Calculated properties

Crystal  Space group  System  experiment  Theory  Result
Sn3Se4Te2  P-3m1, #164  -  -  r2SCAN+D3(BJ)  lattice constant a 3.918 Å; lattice constant c 19.13 Å; density 6.053 g/cm³; mean distance to the nearest neighbour 2.777 Å; shortest distance from Sn to its first shell of neighbours 2.739 Å; longest distance from Sn to its first shell of neighbours 2.903 Å
ZrScN2  P4/mmm, #123  uniaxially strained by -1% along [110]  -  r²SCAN  lattice constant a 3.199 Å; lattice constant c 4.541 Å; density 5.867 g/cm³; mean distance to the nearest neighbour 2.249 Å; shortest distance from N to its first shell of neighbours 2.249 Å; longest distance from N to its first shell of neighbours 2.276 Å
alpha-IrV  Cmmm, #65  -  a = 5.791, b = 6.756, c = 2.796 Å (diffraction, on the paper's own axes)  r²SCAN  lattice constant a 5.744 Å; lattice constant b 6.728 Å; lattice constant c 2.810 Å; density 14.87 g/cm³; mean distance to the nearest neighbour 2.484 Å; shortest distance from Ir to its first shell of neighbours 2.639 Å
Zn2HgTe3  I212121  -  -  r²SCAN  lattice constant a 4.448 Å; lattice constant b 7.528 Å; lattice constant c 19.87 Å; density 7.130 g/cm³; mean distance to the nearest neighbour 2.721 Å
RhLaAs  I41md, #109  -1.5% isotropic strain within the (001) plane  unstrained RhLaAs (I41md): a = 4.187, c = 14.95 Å (diffraction)  r²SCAN  lattice constant a 4.144 Å; lattice constant c 15.21 Å; density 8.056 g/cm³; mean distance to the nearest neighbour 2.698 Å; shortest distance from Rh to its first shell of neighbours 2.460 Å; longest distance from Rh to its first shell of neighbours 2.475 Å
hexagonal ZnTe  P63mc, #186  at a pressure of 1 GPa  ZnTe (hexagonal high-temperature form, P63mc) at ambient pressure: a = 4.31, c = 7.09 Å (high-temperature form, above 430 C); ZnTe (zincblende, F-43m) at ambient pressure: density 5.65 g/cm³ (300 K)  r²SCAN  lattice constant a 4.285 Å; lattice constant c 7.052 Å; density 5.715 g/cm³; mean distance to the nearest neighbour 2.630 Å; shortest distance from Zn to its first shell of neighbours 2.630 Å; longest distance from Zn to its first shell of neighbours 2.635 Å
GaInSc2N4  Cmmm, #65  +3.6% isotropic strain within the (100) plane  -  r²SCAN  lattice constant a 6.246 Å; lattice constant b 9.414 Å; lattice constant c 3.263 Å; density 5.721 g/cm³; mean distance to the nearest neighbour 2.233 Å; shortest distance from Sc to its first shell of neighbours 2.259 Å
Li5NBr2  Immm, #71  at a pressure of 8 GPa  Li5NBr2 (Immm): a = 6.024, b = 11.796, c = 3.907 Å (powder X-ray diffraction, on the paper's own axes)  r²SCAN  lattice constant a 3.744 Å; lattice constant b 5.598 Å; lattice constant c 10.78 Å; density 3.066 g/cm³; mean distance to the nearest neighbour 2.002 Å; shortest distance from N to its first shell of neighbours 1.838 Å
RuWV4  Cmmm, #65  -3% isotropic strain within the (001) plane  -  r²SCAN  lattice constant a 4.118 Å; lattice constant b 8.770 Å; lattice constant c 4.366 Å; density 10.29 g/cm³; mean distance to the nearest neighbour 2.519 Å; shortest distance from W to its first shell of neighbours 2.535 Å
Li2RaGeSe4  I-42m  +1.6% biaxial strain in the (001) plane  -  HSE  lattice constant a 7.149 Å; lattice constant c 8.527 Å; density 4.788 g/cm³; mean distance to the nearest neighbour 2.582 Å; shortest distance from Ra to its first shell of neighbours 3.412 Å; longest distance from Ra to its first shell of neighbours 3.479 Å
AuPd2V  P4/mmm, #123  -  -  r²SCAN  lattice constant a 2.762 Å; lattice constant c 7.896 Å; density 12.70 g/cm³; mean distance to the nearest neighbour 2.674 Å; shortest distance from Au to its first shell of neighbours 2.762 Å; longest distance from Au to its first shell of neighbours 2.916 Å
MgBi2O6  P42/mnm  -1% biaxial strain in the (001) plane  unstrained MgBi2O6 (P42/mnm): a = 4.826, c = 9.719 Å (powder)  r²SCAN  lattice constant a 4.794 Å; lattice constant c 9.832 Å; density 7.910 g/cm³; mean distance to the nearest neighbour 2.075 Å; shortest distance from O to its first shell of neighbours 2.052 Å; longest distance from O to its first shell of neighbours 2.112 Å
PtTeCl2  P21/m, #11  -  -  r2SCAN+rVV10  lattice constant a 7.480 Å; lattice constant b 3.712 Å; lattice constant c 7.849 Å; density 6.466 g/cm³; mean distance to the nearest neighbour 2.471 Å; β of the conventional cell 111.9 °
Z-phase CrTaN  P4/nmm, #129  +1.5% isotropic strain within the (001) plane  -  r²SCAN  lattice constant a 3.040 Å; lattice constant c 7.317 Å; density 12.13 g/cm³; mean distance to the nearest neighbour 2.099 Å; shortest distance from Ta to its first shell of neighbours 2.176 Å; longest distance from Ta to its first shell of neighbours 2.290 Å
VF2Cl2  P2/c, #13  at a pressure of 4.5 GPa  -  r2SCAN+D3(BJ)  lattice constant a 4.662 Å; lattice constant c 4.729 Å; density 3.349 g/cm³; mean distance to the nearest neighbour 1.970 Å; change in volume -17.95 %
Heusler InNi2Sc  -  -  -  r²SCAN  lattice constant a 6.221 Å; density 7.645 g/cm³; mean distance to the nearest neighbour 2.694 Å
CsCuC2  P42/mmc  -  a = 4.941 Å (X-ray powder diffraction)  HSE  lattice constant a 4.955 Å; lattice constant c 9.375 Å; density 3.182 g/cm³; mean distance to the nearest neighbour 1.951 Å
BiPTe2Br2  Pm, #6  -  -  r2SCAN+D3(BJ)  lattice constant a 6.581 Å; lattice constant b 4.025 Å; lattice constant c 7.207 Å; density 5.701 g/cm³; mean distance to the nearest neighbour 2.722 Å; mean distance from Br to its 3 nearest neighbours 3.072 Å
Al2Ni3PdHf2  P-4m2, #115  -  -  r²SCAN  lattice constant a 4.320 Å; lattice constant c 6.196 Å; density 9.958 g/cm³; mean distance to the nearest neighbour 2.637 Å
BiInScO2  I4mm, #107  +1.2% isotropic strain within the (001) plane  -  r²SCAN  lattice constant a 3.777 Å; lattice constant c 13.04 Å; density 7.158 g/cm³; mean distance to the nearest neighbour 2.355 Å; shortest distance from Bi to its first shell of neighbours 3.361 Å; longest distance from Bi to its first shell of neighbours 3.790 Å
TaN  P-62m  at 2 GPa  TaN (ε, hexagonal, P-62m) at ambient pressure: a = 5.191, c = 2.906 Å, density 14.3 g/cm³  r²SCAN  lattice constant a 5.190 Å; lattice constant c 2.904 Å; density 14.34 g/cm³; mean distance to the nearest neighbour 2.078 Å; shortest distance from Ta to its first shell of neighbours 2.037 Å; longest distance from Ta to its first shell of neighbours 2.160 Å
Al3InN2As2  P3m1, #156  -1% isotropic strain within the (11-20) plane  -  GGA-PBEsol  lattice constant a 3.626 Å; lattice constant c 12.01 Å; density 4.491 g/cm³; mean distance to the nearest neighbour 2.146 Å; shortest distance from N to its first shell of neighbours 1.874 Å; longest distance from N to its first shell of neighbours 2.168 Å
Zn2Hg4S3Se3  P3m1, #156  -  -  r²SCAN  lattice constant a 4.131 Å; lattice constant c 20.66 Å; density 6.887 g/cm³; mean distance to the nearest neighbour 2.504 Å; shortest distance from S to its first shell of neighbours 2.324 Å; longest distance from S to its first shell of neighbours 2.564 Å
ordered Hg0.5Zn0.5S  I-42d, #122  -  -  HSE  lattice constant a 5.688 Å; lattice constant c 11.23 Å; density 6.034 g/cm³; mean distance to the nearest neighbour 2.406 Å; mean distance from S to its 4 nearest neighbours 2.457 Å